With r2SCAN+rVV10, we obtain for a two-dimensional crystal of SbSe2 (space group No. 166) (1-layer slab) a vacuum work function of 5.42 eV.
With HSE06 hybrid DFT, we obtain for the (110) facet of HgMnK2Cl6 (space group No. 2) (10.8 Å thin film) (remark: not the ground state) an E_surf of 0.05 J/m².
Calculations on the (11-20) facet of ZnNiCaSr (space group No. 160) (4.2 Å thin film) with r2SCAN meta-GGA yield a mean NN distance of 2.566 Å, a slab thickness d between the centres of the outermost atoms of 2.913 Å and a minimum atomic pair distance r_min of 2.329 Å.
With DFT-LDA, we obtain for a neutral Sn-site vacancy in SnSc3O (space group No. 221) (relative to the pure elements, supercell of 35 atoms) (remark: doubtful: it includes the strain energy of another functional's geometry) an energy of formation of 3.26 eV.
Calculations on a Se-on-Te substitution (site 3 of 3) in Pt3SnS5Te3 (space group No. 1) (1 out of 6) with MACE-MPA-0 (machine-learned potential) (remark: doubtful: it includes the strain energy of another functional's geometry) yield an energy of substitution of -0.02 eV.
Measurements on Pt (Fm-3m) find a band gap of 0 eV (a metal, no gap). Calculations on Pt with HSE12s yield a calculated electronic band gap of 0.00 eV.
Calculations on a neutral Ni-site vacancy (next to 12 Ni) in Ni3Co (space group No. 187) (36-site supercell) with DFT (PBEsol) yield an average DOS within approximately ±0.4 eV of the Fermi level of 1.317 states/eV per atom, a spin polarisation near the Fermi level of -70.10 %, a net spin magnetisation per cell of 32.45 μB and a maximum site-projected spin moment of 1.741 μB.
With rMS-RPBEl, we obtain for the (010) facet of PtNp (space group No. 63) (10.3 Å thin film) a total magnetic moment per atom of 2.02 μB per atom.
With TASK, we obtain for the (100) facet of TlHBr2 (space group No. 140) (14.7 Å thin film) a valence band maximum below the vacuum level of 6.62 eV.
Calculations on a two-dimensional crystal of Mn2GeI6 (space group No. 162) (1-layer slab) with r2SCAN+rVV10 (remark: not the ground state) yield a total magnetic moment per atom of 1.11 μB per atom.
With DFT (PBEsol), we obtain for the (001) surface of GdLuO3 (space group Pnma) (11.2 Å film) a total magnetic moment per atom of 1.40 μB per atom.
Calculations on Zn3MgS2TeSe (space group No. 6) with DFT (PBEsol) yield a calculated electronic band gap of 1.10 eV.
Calculations on Al substituting for Ge in ZrPdGe (space group Pnma) (1 in 8) with OFR2 yield an energy of substitution of 0.63 eV.
Calculations on Al2LaC2 (space group No. 164) with r2SCAN meta-GGA yield a lattice parameter a of 3.497 Å, a c lattice constant of 6.598 Å, a density of 5.153 g/cc, a mean NN distance of 2.223 Å and a minimum atomic pair distance r_min of 2.067 Å.
Calculations on ZnGeO3 (space group Pnma) with DFT (PBEsol) yield a lattice parameter a of 5.078 Å, a cell parameter along the b axis of 7.346 Å, a c lattice constant of 5.013 Å, a density of 6.606 g/cc, a mean NN distance of 1.921 Å and an average distance from Ge to its 6 nearest neighbors of 1.913 Å.
Calculations on a Ge-on-B substitution in bandylite (H4CuBO4Cl) (1 out of 4) with WC (remark: doubtful: it includes the strain energy of another functional's geometry) yield an energy of substitution of 2.64 eV.
Calculations on the (100) facet of MoW6 (space group No. 139) (7.9 Å thin film) with r2SCAN+SOC yield a vacuum work function of 4.13 eV.
With r2SCAN+rVV10, we obtain for a K-on-Sr substitution in Ag2SrS2 (space group No. 70) (1 out of 6) an energy of substitution of 3.27 eV.
Calculations on a N-on-O substitution (2-fold site) in CdSO4 (space group No. 63) (1 out of 24) with DFT (PBEsol) yield a net spin magnetisation per cell of 1 μB and a maximum site-projected spin moment of 0.498 μB.
With HSE06 hybrid DFT, we obtain for a (100) film of Au2InSn (about 8 Å thick ({11-20} on the underlying hexagonal axes)) (remark: doubtful) an average DOS within approximately ±0.2 eV of the Fermi level of 0.380 states/eV per atom.
Calculations on the (100) facet of MoTi (space group No. 59) (4.4 Å thin film) with HISS yield a calculated electronic band gap of 0.00 eV.
With DFT (PBEsol), we obtain for ordered Hf2Te0.5S0.5 (space group No. 38) a volume of 20.7 Å³ per atom.
With DFT (PBEsol), we obtain for a neutral Sn-on-As antisite in Sn3Y10As3 (space group No. 189) (32-site supercell) an average DOS within approximately ±0.4 eV of the Fermi level of 0.726 states/eV per atom.
Calculations on the (10-10) facet of AcOH (space group No. 166) (4.8 Å thin film) with BEEF-vdW (remark: doubtful: it includes the strain energy of another functional's geometry) yield an E_surf of 1.07 J/m².
With DFT (PBEsol), we obtain for Zn6Ir3Mg2 (space group No. 12) an average DOS within approximately ±0.4 eV of the Fermi level of 0.393 states/eV per atom, a modulus of rigidity (Hill average) of 48.34 GPa, an E_Hill of 130.6 GPa, a VRH Poisson's ratio of 0.350, a longitudinal wave speed c_L in a polycrystal of 4.383 km s⁻¹ and a polycrystalline shear wave velocity of 2.104 km s⁻¹.
Calculations on Al2Ni4TiSc (space group No. 123) with BEEF-vdW yield an average DOS within approximately ±0.4 eV of the Fermi level of 0.708 states/eV per atom.
As measured, undoped MgSe (zinc blende, F-43m) has a band gap of 4.05 eV (300 K). With vdW-DF-C09, we obtain for a Bi-on-Se substitution in B4 MgSe (1 out of 36) a calculated largest energy gap near the Fermi level of 1.544 eV and a calculated E_LUMO − E_HOMO of 0.000 eV.
With MS0, we obtain for a neutral As self-interstitial in Cu2Ca2AsSb (space group No. 187) (relative to the pure elements, supercell of 24 atoms) (remark: doubtful: it includes the strain energy of another functional's geometry) an energy of formation of 1.74 eV.
Calculations on Lu4Y3LaO12 (space group No. 6) with r2SCAN meta-GGA yield a directional harmonic mean hole mass ⟨1/m_h*⟩⁻¹ of 1.074 mₑ and a median optical excitation energy of 9.207 eV.
With OFR2, we obtain for La2PTe (space group R-3m) an average DOS within approximately ±0.4 eV of the Fermi level of 0.433 states/eV per atom.
With SG4, we obtain for Mo2ReTi5 (space group No. 25) an enthalpy of formation of -0.11 eV per atom.
Calculations on the (100) surface of LaPt3Sb (space group I4mm) (8.3 Å film) with r2SCAN meta-GGA yield an E_surf of 1.00 J/m².